Calculated properties

Formula	Space group	System	experiment	Method	Remark	Top optical phonon [cm-1]
Ru2Co3Ni5	P-6m2	-	-	SevenNet-0 (machine-learned potential)	without LO-TO splitting	310
HfRh3	Pm-3m	-1.2% biaxial strain in the (001) plane	-	SevenNet-l3i5 (machine-learned potential)	without LO-TO splitting	194
Al3AsSb2	P3m1	-	-	GGA-PBE	without LO-TO splitting	348
TiTaAl2	P4/mmm	-	-	GGA-PBE	without LO-TO splitting	304
BaHCl (barium hydride chloride)	P4/nmm	-	-	GGA-PBE	without LO-TO splitting	860
ordered Ga0.75Al0.25As	P3m1	under uniaxial strain of +1.2% in the [0001] direction	-	r²SCAN	without LO-TO splitting	365
Au6GaAlH12	R-3m	-	-	SevenNet-l3i5 (machine-learned potential)	without LO-TO splitting	1535
ordered In0.5Al0.5P0.5Sb0.375As0.125	R3m	biaxially strained by +1% in the (0001) plane	-	GGA-PBE	without LO-TO splitting	403
SrAuAs	P63/mmc	biaxially strained by -1.5% in the (10-10) plane	-	PET-OMat-S (machine-learned potential)	without LO-TO splitting	156
TaNbC	P-3m1	-	-	r²SCAN	without LO-TO splitting	630
LaAl2 (lanthanum dialuminide)	Fd-3m	fixed ScAl2 cell	-	PET-OMat-S (machine-learned potential)	without LO-TO splitting	455
nitratine (sodium nitrate)	R-3c	biaxially strained by -3% in the (0001) plane	NaNO3 (R-3c): highest zone-centre phonon 1384 cm⁻¹ (powder, film, micro-Raman)	PBE+D3	without LO-TO splitting	1350
CaZrO3 (calcium zirconate)	P3m1	-	-	GGA-PBE	without LO-TO splitting	604
Ag2PbPI	P3m1	-	-	rev-vdW-DF2	without LO-TO splitting	274
CaZn3O4	Amm2	-	-	MACE-MPA-0 (machine-learned potential)	without LO-TO splitting	504
CaGa2Si2O8	P-3c1	-	-	MACE-MPA-0 (machine-learned potential)	without LO-TO splitting	1145